{"compound": "cesium manganese hafnium fluoride (CsMnHfF7)", "space_group": "Cmcm", "method": "PBE+U", "maximum local spin moment [μ_B]": 4.700}
{"compound": "lithium iron fluoride (LiFeF4)", "space_group": "I4_1/amd", "system": "P = 7.5 GPa", "method": "DFT (PBEsol)", "remark": "not the ground state", "maximum local spin moment [μ_B]": 4.136}
{"compound": "NiBF5", "space_group": "P4/n", "method": "PBE+U", "maximum local spin moment [μ_B]": 1.850}
{"compound": "BaMnSb2", "space_group": "I4/mmm", "system": "+2.4% biaxial strain in the (100) plane, other dimensions held", "method": "DFT-LDA", "maximum local spin moment [μ_B]": 3.905, "lab value": "BaMnSb2 (I4/mmm): ordered moment 3.95 μB (for Mn, at 4 K, by neutron diffraction, on a single crystal)"}
{"compound": "NiLi2OF2", "space_group": "P4/nmm", "method": "DFT (r2SCAN)", "maximum local spin moment [μ_B]": 1.610}
{"compound": "lithium titanium iron oxide (LiTi2Fe6O13)", "space_group": "P1", "method": "PBE+U", "maximum local spin moment [μ_B]": 4.330}
{"compound": "NaMnSbO4", "space_group": "P4322", "method": "DFT (r2SCAN)", "maximum local spin moment [μ_B]": 4.510}
{"compound": "CrNbCN", "space_group": "R3m", "method": "LDA (VWN)", "maximum local spin moment [μ_B]": 1.693}
{"compound": "Pb2FeNbO6", "space_group": "Fm-3m", "system": "spins alternating (111) planes", "method": "DFT (PBE)", "maximum local spin moment [μ_B]": 4.021, "lab value": "PbFe0.5Nb0.5O3 (alloy, rhombohedral perovskite, R3): ordered moment 2.55 μB (polycrystal, for Fe, 4.2 K, neutron diffraction)"}
{"compound": "lithium manganese silver oxide (Li3Mn5Ag4O12)", "space_group": "C2/m", "method": "PBE+U", "maximum local spin moment [μ_B]": 3.860}
{"compound": "BaFe2Si2O8", "space_group": "P-3c1", "method": "DFT (r2SCAN)", "maximum local spin moment [μ_B]": 4.080}
{"compound": "HfVCN", "space_group": "P4/mmm", "method": "RPBE", "remark": "doubtful", "maximum local spin moment [μ_B]": 1.205}
{"compound": "chromium cobalt oxide (Cr2Co3O8)", "space_group": "Cmce", "method": "PBE+U", "maximum local spin moment [μ_B]": 2.560}
{"compound": "silver iron vanadium oxide (AgFe6VO12)", "space_group": "P-1", "method": "DFT (r2SCAN)", "maximum local spin moment [μ_B]": 4.020}
{"compound": "rubidium iron gallium fluoride (RbFeGaF6)", "space_group": "Imma", "method": "DFT (r2SCAN)", "maximum local spin moment [μ_B]": 3.700}
{"compound": "cesium manganese palladium fluoride (CsMnPdF5)", "space_group": "Imma", "method": "PBE+U", "maximum local spin moment [μ_B]": 4.640}
{"compound": "cesium cobalt selenide (Cs2CoSe2)", "space_group": "Ibam", "method": "HSE03", "remark": "not the ground state", "maximum local spin moment [μ_B]": 2.483}
{"compound": "Ni4TiSiO8", "space_group": "F-43m", "method": "DFT (r2SCAN)", "maximum local spin moment [μ_B]": 1.670}
{"compound": "CoAgAsO4", "space_group": "P2_1/c", "method": "PBE+U", "maximum local spin moment [μ_B]": 2.710}
{"compound": "TiHfCaEuO6", "space_group": "F-43m", "method": "LAK", "maximum local spin moment [μ_B]": 6.443}
{"compound": "Ge2V2Te5", "space_group": "P-3m1", "method": "HSEsol", "maximum local spin moment [μ_B]": 2.099}
{"compound": "sodium cobalt tin oxide (Na2CoSnO4)", "space_group": "C2/m", "system": "(001)-plane biaxial strain: +2%", "method": "PBEsol+U", "maximum local spin moment [μ_B]": 2.764}
{"compound": "cobalt nickel vanadium oxide (CoNiV4O12)", "space_group": "C2", "method": "PBE+U", "maximum local spin moment [μ_B]": 2.720}
{"compound": "CoCl2", "system": "sheet, +0.75% uniaxial strain along a shortest lattice vector", "method": "PW91", "maximum local spin moment [μ_B]": 2.514, "energy difference ΔE with respect to the unstrained lattice [meV per atom]": 0.180, "uniaxial stress (tension positive) [N/m]": 0.212}